Computed values

(11-20) Hg3S2Te surface (space group #156), 4.4 Å thin film by GGA-PBEsol -> ionisation energy 5.32 eV
In3AsSb2 (space group I-4m2), (100) surface, 6.9 Å film by HSE03 -> ionisation energy 4.90 eV
dibismuth tritelluride (space group #166), 2D sheet, 3L by GGA-PBE -> ionisation energy 4.89 eV; vs experiment: Bi2Te3 (R-3m): ionisation energy = 5.3 eV (photoemission threshold)
HfSSe (space group #12), 2D sheet, 3L by DFT-LDA -> ionisation energy 5.86 eV
boron nitride (space group #42), 2D sheet, 2L by DFT-LDA -> ionisation energy 6.04 eV
SnGeSe2 (space group P21/m), sheet, 2 layers by DFT-LDA -> ionisation energy 4.92 eV
(010) YIn2GaN4 surface (space group #8), 5.4 Å thin film by HSE06@PBE -> ionisation energy 5.22 eV
(110) germanium(IV) selenide surface (space group #122), 6.4 Å thin film by HSE06@PBE -> ionisation energy 6.30 eV
1T-stannic selenide (space group #164), 2D sheet, 4L by PBE+D3(BJ) -> ionisation energy 5.86 eV
zinc-blende CdTe (space group F-43m), (110) surface, 4.6 Å film by GGA-PBEsol -> ionisation energy 5.36 eV; vs experiment: ionisation energy = 5.8 eV ((110) face)
(10-10) wurtzite boron monophosphide surface, 16.5 Å thin film by PBE+D3(BJ) -> ionisation energy 4.89 eV
ordered SnPtSe2.5S1.5, 2D sheet by GGA-PBEsol (remark: doubtful: the reference from which the result counts may be unsound) -> ionisation energy 5.36 eV
(11-20) hexagonal-diamond germanium surface, 10.0 Å layer with hydrogen surface passivation by DFT-LDA -> ionisation energy 4.59 eV
(11-20) silver indium ditelluride surface (space group #160), 4.7 Å thin film by WC -> ionisation energy 5.43 eV
hexagonal Na3P (space group P63/mmc), (0001) surface, 13.3 Å film by PBE+D3(BJ) -> ionisation energy 2.67 eV
AlTaN2O (space group Cc), (010) surface, 9.2 Å film by GGA-PBE -> ionisation energy 5.07 eV
(11-20) Cd2HgSeTe2 surface (space group #156), 9.0 Å thin film by GGA-PBEsol -> ionisation energy 5.24 eV
(111) red copper oxide surface (space group #224), 9.7 Å thin film by GGA-PBEsol -> ionisation energy 4.86 eV; vs experiment: ionisation energy = 5.54 eV (cuprite, simple cubic, (111) face, 300 K, photoemission with 6 eV laser light)
(100) sodium zinc antimonide surface (space group #129), 4.5 Å thin film by GGA-PBE -> ionisation energy 3.42 eV
(100) monoclinic yttrium sesquioxide surface (space group #12), 4.5 Å thin film by GGA-PBE -> ionisation energy 4.81 eV
Sr2MgH6, (10-10) thin film, approximately 9 Å thick, indexed in the ordered unit cell, with Br on the outermost H sites by GGA-PBEsol -> ionisation energy 4.47 eV
(110) zincblende gallium monoarsenide surface (space group #216), 6.1 Å thin film by SCAN -> ionisation energy 5.23 eV; vs experiment: ionisation energy = 5.49 eV ((110) face, photothreshold)
KH (space group Fm-3m), (110) surface, 11.9 Å film by LAK -> ionisation energy 3.66 eV
(100) ordered Sn0.5Ge0.5O2 surface (space group #65), 12.9 Å thin film by revTPSS -> ionisation energy 8.02 eV
gallium monotelluride, 2D sheet by DFT-LDA -> ionisation energy 5.48 eV
SrCu2O3 (space group Cmmm), (100) surface, 3.9 Å film by WC -> ionisation energy 4.50 eV
(11-20) CdInAlO4 surface (space group #160), 5.0 Å thin film by GGA-PBE -> ionisation energy 5.59 eV
(10-10) In6As3SbP2 surface (space group #157), 12.9 Å thin film by AM05 -> ionisation energy 4.84 eV
SnGeSb2Te5 (space group Cm), (010) surface, 6.1 Å film by GGA-PBE -> ionisation energy 4.27 eV
ordered In0.5Ga0.5S0.5Se0.5 (space group #186), 2D sheet, 1L by r2SCAN+D3(BJ) (remark: doubtful) -> ionisation energy 6.11 eV
AgCuS (space group Pnma), (010) surface, 5.9 Å film by GGA-PBEsol -> ionisation energy 5.37 eV
InN (space group F-43m), (110) surface, 5.4 Å film by AM05 -> ionisation energy 5.09 eV